[DFT (r2SCAN)] ordered GaP0.2As0.8 [R3m]: cell length a = 3.976 Å, cell length c = 48.69 Å, ρ_calc = 5.075 g cm⁻³, average nearest-neighbor distance ⟨dNN⟩ = 2.423 Å
[DFT (PBEsol)] hafnium sulfide HfS3, free-standing 2D crystal, at the lattice parameters of TiS3: EA = 5.10 eV
[HSE06@PBE] In2Al3As5 [C2], -1% biaxial strain in the (001) plane: computed direct gap Eg,dir = 1.527 eV
[MACE-MPA-0 (machine-learned potential)] tantalum selenide Ta3Se2 [Aem2]: formation energy from the elements = -0.51 eV/atom
[DFT (r2SCAN)] α-MnSO4, spins antiparallel between neighbouring (001) planes: computed direct gap Eg,dir = 3.755 eV
[PET-OMat-S (machine-learned potential)] indium gallium aluminum phosphide In2Ga2AlP5 [Cm], ε_biax = +2% in the (010) plane: volume = 23.6 Å³/atom
[DFT (PBEsol)] MgV2O6 [C2/m], +1.6% uniaxial strain along [100] (remark: doubtful): me* = 2.76 m0
[DFT (PBE)] gallium iron oxide GaFeO3 [R-3]: formation energy from the elements = -1.48 eV/atom
[PBE+SOC] LaPbAlNbO6 [F-43m], at 20 GPa: computed E_gap = 0.00 eV
[DFT (PBEsol)] delafossite CuAlO2 [R-3m]: E − E(P3m1) = -473.1 meV per atom
[DFT (r2SCAN)] potassium tin selenide K2Sn2Se5 [C2/c]: cell length a = 11.67 Å, length of lattice vector b = 8.230 Å, cell length c = 12.09 Å, ρ_calc = 4.282 g cm⁻³, average nearest-neighbor distance ⟨dNN⟩ = 2.725 Å, lattice parameter β (conventional cell) = 108.3 °
[DFT (PBEsol)] marcasite-type RuP2 [Pnnm], ε_biax = -3% in the (100) plane: volume = 13.7 Å³/atom; vs lab value: unstrained RuP2 (Pnnm): volume = 14.42 Å³/atom (diffraction)
[CHGNet 0.3.0+D3(BJ) (machine-learned potential)] ordered Sc0.5Al0.5N [R-3m], ε_biax = -1% in the (0001) plane: strain energy Es = 3.006 meV per atom, average in-plane normal stress (+ tensile, − compressive) = -5.529 GPa
[PBE+D3(BJ)] Hf5S6Se2Te2 [Cm], +1% strain applied along the [100] axis (remark: doubtful): electronic DOS in a window of about ±0.4 eV centered on the Fermi energy = 0.131 states/eV per atom
[DFT (r2SCAN)] Cr2Ge2O7 [C2/m]: magnetization M = 0.00 Bohr magnetons per atom
[MACE-MPA-0 (machine-learned potential)] intermetallic CoCu2Al [R3m]: volume = 12.2 Å³/atom
[DFT (PBE)] BiSbSe3, sheet, +2% uniaxial strain along a shortest lattice vector, other dimensions held: average nearest-neighbor distance ⟨dNN⟩ = 2.884 Å, separation of the outermost nuclei along the surface normal = 6.902 Å, smallest first-neighbour distance of bismuth = 2.870 Å, distance from Bi to its farthest first-shell neighbor = 3.109 Å
[DFT (PBEsol)] Al3BN4 [P-43m] (remark: doubtful): hole effective mass mh* harmonically averaged over directions = 0.768 m0
[rev-vdW-DF2] beta-SnSe [Cmcm]: cell length a = 4.263 Å, length of lattice vector b = 11.76 Å, cell length c = 4.273 Å, ρ_calc = 6.132 g cm⁻³, average nearest-neighbor distance ⟨dNN⟩ = 2.741 Å; vs lab value: SnSe (Pnma): density = 6.179 g/cm³ (273 K)
[DFT (PBEsol)] wolframite-type MgWO4 [P2/c], +1.6% biaxial strain in the (100) plane: lowest optical phonon frequency at Γ (imaginary shown as negative) = 95.89 cm-1, ⟨ε∞⟩ = 4.432, orientationally averaged refractive index in the long-wavelength limit = 2.105; vs lab value: unstrained MgWO4 (P2/c): refractive index = 2.0478 (at 633 nm, middle principal value, prism coupler)
[AM05] strontium iron lead oxide SrFe2PbO6 [P4/mmm]: magnetization M = 0.73 Bohr magnetons per atom
[WC] Cd2SSe, sheet, on the lattice of Sn2SSe: computed direct gap Eg,dir = 1.020 eV
[DFT (PBE)] cubic perovskite CsPbF3, +2% (001) biaxial strain, out-of-plane dimension fixed (remark: doubtful; without LO-TO splitting): highest optical phonon frequency at Γ = 119 cm-1
[DFT-LDA] SnGeSeTe, free-standing 2D crystal, uniaxial ΔL/L0 = -1.6% along the in-plane direction orthogonal to a shortest lattice vector (remark: doubtful): ionization energy = 4.18 eV
[GLLB-SC] CdZnSSe [Pmm2], -0.8% biaxial strain in the (001) plane: me* = 0.14 m0
[DFT (r2SCAN)] titanium vanadium cobalt silicide TiVCo2Si2 [Pmn2_1], +1.5% (001) biaxial strain, out-of-plane dimension fixed: electronic DOS in a window of about ±0.4 eV centered on the Fermi energy = 0.722 states/eV per atom, strain energy Es = 7.985 meV per atom, average in-plane normal stress (+ tensile, − compressive) = 6.669 GPa
[DFT (PBE)] In2CTe [R-3m], under 0.5 GPa: electronic DOS in a window of about ±0.2 eV centered on the Fermi energy = 0.341 states/eV per atom, avg. Fermi velocity vF = 7.924 10⁵ m/s
[PET-OMat-S (machine-learned potential)] InGaNAs [P3m1]: volume = 19.5 Å³/atom
[DFT (PBE)] TaSTe [P-6m2]: density of states at the Fermi level = 1.426 states/eV per atom
[DFT (PBE)] Ba3SrMn4O12 [P-3m1] (remark: not the ground state): largest atomic spin magnetic moment = 2.682 Bohr magnetons
[hybrid DFT (HSE06)] ordered Sn0.5Ge0.5Se [Pmn2_1]: computed E_gap = 0.86 eV
[PBE+D3(BJ)] CsCdF2I [Pmmm], -1% biaxial strain in the (001) plane: volume = 27.0 Å³/atom